First-principles data

| Compound | Space group | Case | Theory | Remark | Result | measured |
|---|---|---|---|---|---|---|
| VMoN2 | P4/mmm | on the lattice of TiMoN2 | GGA-PBE | - | density of states N(E) averaged over approximately E_F ± 0.2 eV 0.830 states/eV per atom; avg. Fermi velocity v_F 3.653 10⁵ m/s; spin polarization near the Fermi level 17.17 %; highest spin magnetic moment among all atomic sites 0.778 μB | - |
| Nb2CAl MAX phase | - | - | WC | doubtful: it includes the strain energy of another functional's geometry | ΔE_f -0.60 eV per atom | - |
| SnPb2Ge | #115 | -3% [110] uniaxial strain, lateral dimensions fixed | LAK | - | density of states N(E) averaged over approximately E_F ± 0.2 eV 0.188 states/eV per atom; avg. Fermi velocity v_F 6.404 10⁵ m/s; energy difference ΔE with respect to the unstrained lattice 4.713 meV atom⁻¹; uniaxial stress (+ tensile, − compressive) -1.372 GPa | - |
| MoReSe4 | - | sheet | GGA-PBEsol | - | density of states N(E) averaged over approximately E_F ± 0.2 eV 0.468 states/eV per atom | - |
| Sn2CuAg5 | #25 | - | PET-OMat-S (machine-learned potential) | without LO-TO splitting | top zone-centre optical mode 147 cm-1 | - |
| Ga4P3Sb | #160 | - | GGA-PBE | doubtful: it includes the strain energy of another functional's geometry | ΔE_f -0.29 eV per atom | - |
| CoW5 | #65 | at 7.5 gigapascals | PW91 | - | computed band-gap energy 0.00 eV | - |
| InCr2FeO4Br4 | - | sheet, on the lattice of InCr2FeO4Cl4 | HSE | - | net magnetic moment μ 0.92 μB per atom | - |
| AuSbO2 | P3m1 | - | GGA-PBEsol | doubtful | conduction-band effective mass 0.88 m₀ | - |
| AlIn3N4 | #6 | - | LDA | - | computed band-gap energy 0.41 eV | - |
| Zn6Cd2S6TeSe | #6 | - | GGA-PBEsol | - | mean atomic volume 22.0 A^3/atom | - |
| PtPdSi2 | #11 | keeping the PdNiSi2 lattice | GGA-PBE | - | ⟨d_NN⟩ 2.394 Å; mean distance between the platinum site and the 6 closest atoms 2.454 Å | - |
| alpha-titanium monoxide | #12 | -1% equibiaxial strain in (001) | SevenNet-l3i5 (machine-learned potential) | - | mean atomic volume 10.7 A^3/atom | unstrained TiO (C2/m): volume = 10.80 Å³/atom (diffraction) |
| Sr2IrPdO6 | I4/m | - | LDA | doubtful: it includes the strain energy of another functional's geometry | ΔE_f -1.84 eV per atom | - |
| ZrGeSi4N8 | #6 | - | r²SCAN | - | mean atomic volume 11.8 A^3/atom | - |
| AlGa3N3P | #156 | - | PBE+D3 | doubtful: it includes the strain energy of another functional's geometry | ΔE_f -0.57 eV per atom | - |
| In2CdSe2Te2 | #5 | -3% [100] uniaxial strain | LDA | - | conduction-band effective mass 0.07 m₀ | - |
| VTaO5 | #6 | - | GGA-PBEsol | - | mean atomic volume 12.3 A^3/atom | VTaO5 (Pnma): volume = 16.19 Å³/atom (diffraction) |
| SnTiO4 | #30 | -0.8% [010] uniaxial strain | GGA-PBE | - | lattice constant a 5.117 Å; b-axis lattice constant 4.663 Å; length of lattice vector c 5.774 Å; density 5.558 g/cm3; ⟨d_NN⟩ 1.927 Å; distance from oxygen to the closest atom in its first coordination shell 1.854 Å | - |
| CuPt-ordered AlGaAs2 | - | - | GW (G0W0@PBEsol) | - | computed minimum direct band gap 1.701 eV | - |
| lonsdaleite (carbon) | #194 | at 2 gigapascals | GGA-PBEsol | - | conduction-band effective mass 0.37 m₀ | C (diamond, Fd-3m) at ambient pressure: electron mass = 0.386 m_e (single crystal, conductivity, time-resolved cyclotron resonance) |
| Bi2S2ICl | Pmn21 | - | PBE+D3(BJ) | - | ΔE_f -0.71 eV per atom | - |
| AlGa5P6 | #156 | -0.5% [1-100] uniaxial strain | HSE06@PBE | - | computed band-gap energy 2.09 eV | - |
| Pb2BiLiO6 | #146 | -1% equibiaxial strain in (0001) | GGA-PBEsol | - | strain perpendicular to the (0001) plane 0.899 % | - |